Computed values

At the DFT (r2SCAN) level, Ti2SnN [R-3m] (remark: without LO-TO splitting) shows a top optical phonon of 583 cm⁻¹.

According to DFT (r2SCAN), AuIrHf4 [#123] ([001] axis strained uniaxially by +3%) (remark: without LO-TO splitting) has a top optical phonon of 177 cm⁻¹.

According to DFT (PBEsol), CdHg2ZnTe4 [I-4] (remark: without LO-TO splitting) has a top optical phonon of 174 cm⁻¹.

At the DFT (r2SCAN) level, HgPdTi4 [#123] (remark: without LO-TO splitting) shows a top optical phonon of 307 cm⁻¹.

At the DFT (PBEsol) level, PbBe3S3Se [#156] (remark: without LO-TO splitting) shows a top optical phonon of 543 cm⁻¹.

At the r2SCAN+D3(BJ) level, BiSbSSe2 [#156] (remark: without LO-TO splitting) shows a top optical phonon of 231 cm⁻¹.

According to DFT (PBEsol), CuTaSi2 [#129] (remark: without LO-TO splitting) has a top optical phonon of 386 cm⁻¹.

At the MACE-MPA-0 (machine-learned potential) level, Zr2HfBa3O9 [#164] (applied [0001]–[11-20] shear of +1.12%) (remark: without LO-TO splitting) shows a top optical phonon of 745 cm⁻¹.

At the DFT (PBEsol) level, SnPbO3 [#148] (remark: without LO-TO splitting) shows a top optical phonon of 610 cm⁻¹.

At the DFT (r2SCAN) level, YNiSi [P4/nmm] (remark: without LO-TO splitting) shows a top optical phonon of 328 cm⁻¹.

At the DFT (r2SCAN) level, In4NP2As [#160] (under 8 GPa) (remark: without LO-TO splitting) shows a top optical phonon of 542 cm⁻¹.

At the SevenNet-l3i5 (machine-learned potential) level, In2CuAuSe4 [#82] (remark: without LO-TO splitting) shows a top optical phonon of 190 cm⁻¹.

At the hybrid DFT (HSE06) level, Cd3Hg2Zn3S8 [P3m1] (-3% biaxial strain in the (0001) plane, other dimensions held) (remark: without LO-TO splitting) shows a top optical phonon of 360 cm⁻¹.

At the MACE-MPA-0 (machine-learned potential) level, Ba3Ca2SnS6 [C2] (remark: without LO-TO splitting) shows a top optical phonon of 243 cm⁻¹.

According to GFN1-xTB (tight binding), B2NP [#115] (remark: without LO-TO splitting) has a top optical phonon of 909 cm⁻¹.

At the PET-OMat-S (machine-learned potential) level, ScIn5N6 [P-4m2] (remark: without LO-TO splitting) shows a top optical phonon of 585 cm⁻¹.

According to DFT (r2SCAN), tetragonal SrHfO3 [I4/mcm] (-0.75% biaxial strain in the (110) plane) (remark: without LO-TO splitting) has a top optical phonon of 846 cm⁻¹.

At the MEAM (force field) level, D022 Pd3V (applied [100]–[001] shear of +1.5%) (remark: without LO-TO splitting) shows a top optical phonon of 270 cm⁻¹.

According to DFT (r2SCAN), LiNbO3-type ZnTiO3 [R3c] (remark: without LO-TO splitting) has a top optical phonon of 783 cm⁻¹.

At the DFT (LDA) level, Bi2S2Se [#71] (remark: without LO-TO splitting) shows a top optical phonon of 215 cm⁻¹.

In the lab, unstrained VGdO4 (I41/a) shows a highest zone-centre phonon of 830 cm⁻¹ (Raman). At the MACE-MPA-0+D3(BJ) (machine-learned potential) level, VGdO4 [#125] ([110] axis strained uniaxially by -2%) (remark: without LO-TO splitting) shows a top optical phonon of 787 cm⁻¹.

According to MACE-MPA-0 (machine-learned potential), RhTiAs [#216] (remark: without LO-TO splitting) has a top optical phonon of 206 cm⁻¹.

At the vdW-DF level, LuHBrI [#186] (remark: without LO-TO splitting) shows a top optical phonon of 929 cm⁻¹.

According to DFT (LDA), SbS2 [#12] (remark: without LO-TO splitting) has a top optical phonon of 444 cm⁻¹.

At the hybrid DFT (HSE06) level, AuBa2P [#166] (remark: without LO-TO splitting) shows a top optical phonon of 201 cm⁻¹.

In the lab, unstrained MoSrO4 (I41/a) shows a highest zone-centre phonon of 888 cm⁻¹ (spontaneous Raman). According to DFT (PBEsol), tetragonal MoSrO4 (+4.5% biaxial strain in (100), no Poisson relaxation) (remark: without LO-TO splitting) has a top optical phonon of 871 cm⁻¹.

According to MACE-MPA-0 (machine-learned potential), ZrNiCuAl [F-43m] (remark: without LO-TO splitting) has a top optical phonon of 262 cm⁻¹.

At the DFT (PBEsol) level, LaIrH6 [R-3m] (-2.4% biaxial strain in the (11-20) plane) (remark: without LO-TO splitting) shows a top optical phonon of 2092 cm⁻¹.

According to vdW-DF-C09, Tl2MgSiS4 [I-42m] (remark: without LO-TO splitting) has a top optical phonon of 495 cm⁻¹.

At the PET-MAD-S 1.6 (machine-learned potential) level, HfVTi2N4 [Pmm2] (remark: without LO-TO splitting) shows a top optical phonon of 715 cm⁻¹.

According to PBE0, Bi2MgSrCs2 [#115] (remark: without LO-TO splitting) has a top optical phonon of 179 cm⁻¹.

At the DFT (PBEsol) level, Ni2PdRu [#123] (remark: without LO-TO splitting) shows a top optical phonon of 253 cm⁻¹.